{"compound": "(001)-oriented cubic V4GaS8 surface", "system": "t_film = 4.8 Å", "method": "r²SCAN", "remark": "doubtful", "ionization potential [eV]": 5.36}
{"compound": "monoclinic AlNbN2Br2", "space_group": "#6", "system": "2D slab, 1 layer thick", "method": "HSE", "calculated smallest direct gap [eV]": 2.999}
{"compound": "monoclinic CoV2O6", "space_group": "#12", "system": "neutral F in an interstitial position (F_i), 27-atom supercell, referenced to the pure elements", "method": "GGA-PBE", "remark": "doubtful: it includes the strain energy of another functional's geometry", "formation energy [eV]": -1.37}
{"compound": "monoclinic ordered PdSbTe0.5Se0.5", "space_group": "#4", "method": "revTPSS", "remark": "doubtful: it includes the strain energy of another functional's geometry", "energy of mixing from PdSbSe and PdSbTe in the P213 structure [meV/atom]": 12.61}
{"compound": "YSi2TaO8", "space_group": "I-4m2", "system": "neutral Si vacancy (site 1 of 2), 36-atom cell", "method": "GGA-PBE", "mean outward shift of the defect site's first shell of neighbours [Å]": -0.253, "largest shift of a host atom [Å]": 0.536}
{"compound": "MoN", "space_group": "I4/mmm", "system": "(110) surface, 6.0 Å film", "method": "GGA-PBEsol", "remark": "doubtful", "density of states within about 0.2 eV of the Fermi level [states/eV per atom]": 0.289}
{"compound": "(11-20)-oriented rhombohedral ordered In0.8Ga0.2As surface", "space_group": "#160", "system": "t_film = 8.5 Å", "method": "PBE+D4", "calculated smallest direct gap [eV]": 0.956, "observed": "In0.8Ga0.2As (alloy, zinc blende, F-43m): band gap 0.56 eV (film, 77 K, photoluminescence)"}
{"compound": "tetragonal Sr2RuHfO6", "space_group": "#87", "system": "F on the O site (FO) (4-fold site), dopant: F, 8.33%", "method": "GGA-PBE", "remark": "doubtful: the average over energy may be far from the value at the Fermi level itself, and can even change the other way", "density of states within about 0.4 eV of the Fermi level [states/eV per atom]": 0.327, "spin polarisation near the Fermi level [%]": -74.69}
{"compound": "LaScSb", "space_group": "I4/mmm", "method": "MACE-MPA-0 (machine-learned potential)", "formation energy [eV/atom]": -0.89}
{"compound": "(11-20)-oriented rhombohedral ordered MnS0.5Te0.5 surface", "space_group": "#160", "system": "t_film = 8.3 Å", "method": "GGA-PBE", "magnetic moment [μB/atom]": 2.48}
{"compound": "(10-10)-oriented rhombohedral CoFe surface", "space_group": "#166", "system": "t_film = 3.6 Å", "method": "GGA-PBEsol", "largest spin moment on one atom [μB]": 2.772}
{"compound": "Ge2NI", "space_group": "Pmn21", "method": "rev-vdW-DF2", "volume [Å³/atom]": 23.3}
{"compound": "rutile TiO2", "space_group": "P42/mnm", "system": "(100) surface, 11.5 Å film", "method": "r²SCAN", "calculated smallest direct gap [eV]": 2.473, "observed": "bulk TiO2 (rutile, P42/mnm): smallest direct gap 3.2 eV"}
{"compound": "monoclinic Mg2CdZn3O6", "space_group": "#5", "method": "PBE+D4", "remark": "doubtful: it includes the strain energy of another functional's geometry", "formation energy [eV/atom]": -1.76}
{"compound": "(100)-oriented orthorhombic In3N2As surface", "space_group": "#44", "system": "t_film = 7.5 Å", "method": "GGA-PBEsol", "calculated band gap [eV]": 0.61}
{"compound": "orthorhombic ordered CuHg0.5Zn0.5", "space_group": "#47", "method": "GGA-PBEsol", "lowest optical phonon at the zone centre (negative if imaginary) [cm⁻¹]": 83.42}
{"compound": "(001)-oriented t-LaNbO4 surface", "system": "t_film = 11.7 Å", "method": "MACE-MPA-0 (machine-learned potential)", "surface energy [J/m2]": 0.68}
{"compound": "MnFe3", "space_group": "Cmmm", "system": "(010) surface, 3.9 Å film", "method": "optB88-vdW", "remark": "doubtful", "surface energy [J/m2]": 2.82}
{"compound": "rhombohedral Ni2TiSnO6", "space_group": "#146", "method": "MACE-MPA-0 (machine-learned potential)", "shear modulus (Hill average) [GPa]": 79.41, "Young's modulus (Hill average) [GPa]": 206.5, "elastic constant C11 [GPa]": 293.9, "elastic constant C12 [GPa]": 137.8, "elastic constant C13 [GPa]": 109.5, "elastic constant C33 [GPa]": 259.2}
{"compound": "orthorhombic ordered Sr0.5Ca0.5RuO3", "space_group": "#38", "method": "GGA-PBE", "density of states within about 0.4 eV of the Fermi level [states/eV per atom]": 0.672}
{"compound": "ordered SnPtS2Te1.5Se0.5", "system": "2D slab", "method": "GGA-PBEsol", "mean distance to the nearest neighbour [Å]": 2.516, "height between the outermost atoms [Å]": 3.596, "lattice constant a [Å]": 7.480, "lattice constant b [Å]": 12.90, "mean distance from Se to its 3 nearest neighbours [Å]": 2.632, "mean distance from Te to its 3 nearest neighbours [Å]": 2.805}
{"compound": "(11-20)-oriented hexagonal YSeH surface", "space_group": "#187", "system": "t_film = 7.6 Å", "method": "GGA-PBE", "calculated band gap [eV]": 1.72}
{"compound": "monoclinic CoAgCu", "space_group": "#11", "method": "GGA-PBE", "formation energy [eV/atom]": 0.27}
{"compound": "orthorhombic TiNiS2", "space_group": "#44", "method": "MACE-MPA-0 (machine-learned potential)", "shear modulus (Hill average) [GPa]": 36.63, "Young's modulus (Hill average) [GPa]": 97.22, "Poisson's ratio (Hill average)": 0.327, "longitudinal speed of sound in a polycrystal [km/s]": 5.467, "transverse speed of sound in a polycrystal [km/s]": 2.771, "elastic Debye temperature [K]": 376.2}